{"compound": "MnFeB2", "space_group": "Amm2", "system": "+1.5% biaxial strain in the (001) plane", "method": "HSE06", "theoretical band gap [eV]": 0.00}
{"compound": "Ti3Nb2Pd", "space_group": "P4/mmm", "method": "PBEsol+SOC", "density of states within about 0.2 eV of the Fermi level [states/eV per atom]": 1.277}
{"compound": "CrWMo2Pt8", "space_group": "I4/mmm, tetragonal", "method": "WC", "net magnetic moment [μB per atom]": 0.07}
{"compound": "Ta2O5 (tantalum pentoxide)", "space_group": "Cmmm, orthorhombic", "system": "+3.6% shear strain between [100] and [010]", "method": "PBEsol", "mean distance to the nearest neighbour [Å]": 1.931, "shortest distance from Ta to its first shell of neighbours [Å]": 1.903, "longest distance from Ta to its first shell of neighbours [Å]": 2.192}
{"compound": "Mg2SiGeP3Bi", "space_group": "P1, triclinic", "method": "PET-OMat-S (machine-learned potential)", "formation energy [eV per atom]": -0.21}
{"compound": "OsSi4Sb4", "space_group": "P1, triclinic", "method": "PET-OMAD-S (machine-learned potential)", "bulk modulus [GPa]": 85}
{"compound": "B11 TiAg", "space_group": "P4/nmm", "system": "+1.6% uniaxial strain along [110]", "method": "BEEF-vdW", "volume [Å³ per atom]": 17.8, "observed": "unstrained TiAg (P4/mmm): volume 17.17 Å³/atom (diffraction)"}
{"compound": "Zr2Nb2Zn", "space_group": "I4/mmm, tetragonal", "method": "PET-OMAD-S (machine-learned potential)", "shear modulus (Hill average) [GPa]": 28.76, "Young's modulus (Hill average) [GPa]": 79.44, "elastic constant C11 [GPa]": 152.7, "elastic constant C12 [GPa]": 98.47, "elastic constant C13 [GPa]": 94.69, "elastic constant C33 [GPa]": 126.9}
{"compound": "Sc3CoAl4", "space_group": "Im-3m", "method": "MS-B86bl", "net magnetic moment [μB per atom]": 0.27}
{"compound": "PtAu", "space_group": "Pm-3m, cubic", "method": "AM05", "theoretical band gap [eV]": 0.00, "observed": "Au0.5Pt0.5 (alloy): band gap 0 eV (metallic, no gap)"}
{"compound": "Hf2WNi", "space_group": "P4/mmm, tetragonal", "system": "on the lattice of Ti2WNi", "method": "PBEsol", "lowest optical phonon at the zone centre (negative if imaginary) [cm⁻¹]": 109.3}
{"compound": "Sc4Co", "space_group": "I4/m, tetragonal", "system": "+0.5% biaxial strain in the (100) plane", "method": "r2SCAN+rVV10", "density of states within about 0.2 eV of the Fermi level [states/eV per atom]": 1.098}